DFT results

compound; symmetry; system; experiment; method; volume [Å³/atom]
C6H4BO2Br; C2/c; -; volume = 12.09 Å³/atom (120 K, diffraction); r2SCAN meta-GGA; 13
Ca5B4TeO14; P4/mnc; -; -; r2SCAN meta-GGA; 11
Sc6FeAs2; P-62m; -; -; r2SCAN meta-GGA; 20
In3PdSr; Pnma, #62; -; -; r2SCAN meta-GGA; 25
CaV2O4; Pnma; -; volume = 10.54 Å³/atom (diffraction); r2SCAN+rVV10; 10
Ti2Pd2Au; Cmcm; -; -; r2SCAN meta-GGA; 16
Cd3Rh2Tb3; P-62m, #189; -; -; r2SCAN meta-GGA; 22
PbSnO4; Cmmm; -; -; r2SCAN0; 13
FeLa2LiO6; R-3, #148; -; -; HSE06 hybrid DFT; 11
Mg4Pt2Ag; I4/mmm; -; -; r2SCAN meta-GGA; 17
HfAl4O8; C2/m, #12; -; -; r2SCAN meta-GGA; 11
CrBF5; C2/c, #15; -; -; r2SCAN+U; 14
Bi2In2La; P63/mmc, #194; -; -; r2SCAN+rVV10; 36
ThBaSb2; R-3m, #166; -; -; r2SCAN meta-GGA; 38
Ru3Sr2O8; C2/m, #12; -; -; PBE0; 14
zirconium carbosulfide MAX phase; -; -; volume = 15.12 Å³/atom (diffraction); r2SCAN meta-GGA; 16
Mn10Li9O20; P1, #1; -; -; r2SCAN+U; 9
orthorhombic inverse perovskite Sr3SiO; -; -; volume = 25.54 Å³/atom (diffraction); r2SCAN+rVV10; 25
Mn2Se3; R-3, #148; -; -; r2SCAN+rVV10; 21
Mo2Ti3Si3; Amm2, #38; -; -; r2SCAN meta-GGA; 15
MnFe2Si; Fm-3m, #225; -; volume = 10.92 Å³/atom (diffraction); r2SCAN meta-GGA; 11
NaAlTiO4; Pmc21; -; -; r2SCAN meta-GGA; 10
ZrAsTe; Immm; -; -; r2SCAN+D4; 24
Y2Al; Pnma; no spin; -; r2SCAN meta-GGA; 27